| crystal | space group | case | measured | method | remark | atomic volume [Å^3/atom] |
|---|---|---|---|---|---|---|
| Cl3CsIRb3 | #221 | +1% uniaxial strain along [110] | - | GGA-PBE | - | 43.8 |
| rubidium auride | #221 | - | volume = 34.64 Å³/atom (diffraction) | GGA-PBE | - | 37.0 |
| α-quartz SiO2 | P3221 | - | volume = 12.56 Å³/atom (diffraction) | MACE-MPA-0 (machine-learned potential) | - | 13.4 |
| ZrTaMn | Imma | - | - | SevenNet-0 (machine-learned potential) | doubtful: it relaxed to a cell whose proportions differ from the given one's by over 8% | 17.2 |
| As2Mg4S | #156 | P3m1 order with 25% unlike pairs | - | GGA-PBE | - | 27.3 |
| Ag2H2OSe | #6 | - | - | LDA | doubtful: it relaxed to a cell whose proportions differ from the given one's by over 8% | 13.6 |
| AuCl2Li | #123 | - | - | GGA-PBE | - | 18.9 |
| diniobium pentoxide | #10 | - | Nb2O5 (C2/c): volume = 11.91 Å³/atom (diffraction) | GGA-PBEsol | - | 13.7 |